Al$_{2}$HfO$_{5}$ (P2/m, monoclinic) was studied in DFT-r2SCAN, where its mean atomic volume equals 13.3 Å^3/atom.
Within DFT-r2SCAN, cubic zirconium pyrovanadate (Pa-3, cubic) is found to have a mean atomic volume of 17.7 Å^3/atom.
Within DFT-HSE06, CuZnSb (F-43m) is found to have a mean atomic volume of 19.6 Å^3/atom.
Within vdW-DF-cx, LiAuS (Cmme, orthorhombic) is found to have a mean atomic volume of 18.8 Å^3/atom. In experiments on LiAuS (Fddd), the volume is 18.69 Å³/atom (153 K, diffraction).
Within DFT-r2SCAN, Tl$_{3}$SbS$_{3}$ (R3m, rhombohedral) is found to have a mean atomic volume of 29.0 Å^3/atom.
LuIr$_{3}$B$_{2}$ (P6/mmm, hexagonal) was studied in DFT-r2SCAN, where its mean atomic volume equals 13.2 Å^3/atom.
Sr2ErGa2 (P4/mbm) was studied in DFT-r2SCAN, where its mean atomic volume equals 30.5 Å^3/atom.
NbO$_{2}$Cl (niobium dioxychloride) (P2$_{1}$/m, monoclinic) was studied in r²SCAN+D4, where its mean atomic volume equals 18.5 Å^3/atom.
Ca$_{3}$In$_{4}$N$_{2}$ (I4/mmm, tetragonal) was studied in r²SCAN+rVV10, where its mean atomic volume equals 20.9 Å^3/atom.
Within DFT-r2SCAN, Cu3Au-type VPt$_{3}$ is found to have a mean atomic volume of 14.8 Å^3/atom. As measured, it has a volume of 14.49 Å³/atom (diffraction).
Rh$_{3}$InSnSb (P-6, hexagonal) was studied in DFT-r2SCAN, where its mean atomic volume equals 19.6 Å^3/atom.
Within DFT-PBEsol, PaIO$_{6}$ (R-3, rhombohedral) is found to have a mean atomic volume of 15.6 Å^3/atom.
Within DFT-r2SCAN, TcOsB$_{2}$ (P-6m2, hexagonal) is found to have a mean atomic volume of 10.3 Å^3/atom.
Within DFT-r2SCAN, Y3GaN (Pm-3m) is found to have a mean atomic volume of 21.3 Å^3/atom.
Within r²SCAN+rVV10, LaAuCd (P-62m, hexagonal) is found to have a mean atomic volume of 24.8 Å^3/atom. In the lab, LaAuCd (P-62m) shows a volume of 24.74 Å³/atom (diffraction).
Within r²SCAN+rVV10, Ni$_{2}$AsPo$_{2}$ (P6$_{3}$/mmc, hexagonal) is found to have a mean atomic volume of 21.3 Å^3/atom.
LaPd2H2 (P6/mmm) was studied in DFT-r2SCAN, where its mean atomic volume equals 14.0 Å^3/atom.
ZnBe$_{2}$Br$_{6}$ (Pmm2, orthorhombic) was studied in rev-vdW-DF2, where its mean atomic volume equals 25.5 Å^3/atom.
DyTl4 (Cmmm) was studied in DFT-r2SCAN, where its mean atomic volume equals 27.1 Å^3/atom.
Within DFT-PBEsol, BaNi2Zn3Al6 (P6/mmm) is found to have a mean atomic volume of 17.3 Å^3/atom.
Within DFT-r2SCAN, Tl$_{3}$VO$_{3}$S (P6$_{3}$, hexagonal) is found to have a mean atomic volume of 26.0 Å^3/atom.
Th$_{2}$TlSb (R-3m, rhombohedral) was studied in DFT (LDA), where its mean atomic volume equals 30.9 Å^3/atom.
Within r²SCANh, Li$_{3}$FeF$_{6}$ (trilithium hexafluoroferrate) (R3, rhombohedral) is found to have a mean atomic volume of 9.7 Å^3/atom.
CuTlGa2 (P4/nmm) (no spin) was studied in DFT-r2SCAN, where its mean atomic volume equals 19.8 Å^3/atom.